According to DFT (LDA), Cd$_2$OTe (I$\bar{4}$2d) (-1.5% biaxial strain in the (001) plane) has a calculated band gap of 0.00 eV.
At the DFT-HSE06 level, BiTe$_2$ (C2/m) shows a calculated band gap of 0.33 eV.
According to DFT (LDA), Ag$_2$Zr$_3$Hf (P4mm) has a calculated band gap of 0.00 eV.
According to DFT-PBEsol, NbTa$_3$N$_4$O$_4$ (P1) has a calculated band gap of 1.75 eV.
At the TM level, FrRb3Br4 (Cmmm) shows a calculated band gap of 4.04 eV.
According to DFT-HSE06, AlGaAsSb (R3m) (-1% biaxial strain in the (0001) plane) has a calculated band gap of 0.24 eV.
At the HSE03 level, NaK$_2$RbBr$_4$ (P2/m) shows a calculated band gap of 5.10 eV.
According to DFT-HSE06, AlB2-type ZrB$_2$ (P6/mmm) (-1.6% uniaxial strain along [1-100]) has a calculated band gap of 0.00 eV.
According to DFT-HSE06, Si$_3$C (C2/m) (-0.75% biaxial strain in the (001) plane) has a calculated band gap of 0.00 eV.
According to DFT-PBEsol, CaKBr$_3$ (Cmcm) (-2.25% biaxial strain in the (001) plane) has a calculated band gap of 4.38 eV.
According to DFT-PBEsol, La$_2$Lu$_2$PSbBi$_2$ (P2/m) has a calculated band gap of 0.00 eV.
According to HSEsol, Al$_3$InN$_4$ (P3m1) (+2.4% biaxial strain in the (0001) plane) has a calculated band gap of 2.66 eV.
At the HISS level, Ca$_2$SiGe$_3$O$_{10}$ (P$\bar{1}$) shows a calculated band gap of 6.03 eV.
According to HSE06+D3(BJ), Zr2TeSe (Imma) has a calculated band gap of 0.00 eV.
At the HSE06+D3 level, VS2IBr (P-1) (on the lattice of NbS2IBr) shows a calculated band gap of 2.10 eV.
Experiment gives Cu2GeS3 (Cc) a band gap of 1.59 eV (exciton photoluminescence). According to M06-SX, monoclinic Cu$_2$GeS$_3$ has a calculated band gap of 1.55 eV.